DFT results

| compound | symmetry | system | method | volume [Å³/atom] | measured |
|---|---|---|---|---|---|
| rock-salt HfN | - | - | PBE | 11.7 | volume = 11.53 Å³/atom (diffraction) |
| BiSbO4 | Cmmm | +0.8% biaxial strain in the (001) plane | MACE-MPA-0 (machine-learned potential) | 14.9 | unstrained BiSbO4 (C2/c): volume = 12.86 Å³/atom (293 K, diffraction) |
| Ge₂Bi₂Se₅ | Cm | - | PET-MAD-S 1.6 (machine-learned potential) | 28.1 | - |
| zinc-blende SiGe | - | (001) biaxial strain, ε = -0.8% | optB88-vdW | 21.9 | - |
| InGaAsSb | Pmm2 | (001) biaxial strain, ε = -1.2% | PET-MAD-S 1.6 (machine-learned potential) | 28.3 | - |
| zinc-blende InP | F-43m | - | GFN1-xTB (tight binding) | 26.7 | volume = 25.27 Å³/atom (diffraction) |
| Li₄MgZnSiGeO₈ | Pm | external pressure of 3 GPa | r²SCAN+D3(BJ) | 9.9 | - |
| Ga6NP2As3 | P3m1 | - | r²SCAN | 20.0 | - |
| dhcp Ag | - | initial symmetry P63/mmc | PBE+D2 | 17.6 | volume = 18.04 Å³/atom (diffraction) |
| CaCu₂Si₂ | I4/mmm | external pressure of 6 GPa | PET-MAD-S 1.6 (machine-learned potential) | 15.1 | CaCu2Si2 (I4/mmm) at ambient pressure: volume = 16.32 Å³/atom (diffraction) |
| cubic perovskite BaTiO₃ | - | external pressure of 6 GPa | PBE | 12.7 | BaTiO3 (Pm-3m) at ambient pressure: volume = 12.86 Å³/atom (diffraction) |
| Ir₂CoAl₃ | C2/m | -1.2% strain applied along the [010] axis | SevenNet-0 (machine-learned potential) | 13.1 | - |
| hexagonal WC | P-6m2 | - | PBEsol | 10.3 | volume = 10.32 Å³/atom (diffraction) |
| V₃Sb₂ | R-3m | (0001) biaxial strain, ε = -2% | r²SCAN | 17.3 | - |
| TiTaRuAl | F-43m | external pressure of 2 GPa | MACE-MPA-0 (machine-learned potential) | 15.7 | - |
| GeC₇ | P-43m | (001) biaxial strain, ε = +1% | GFN1-xTB (tight binding) | 7.2 | - |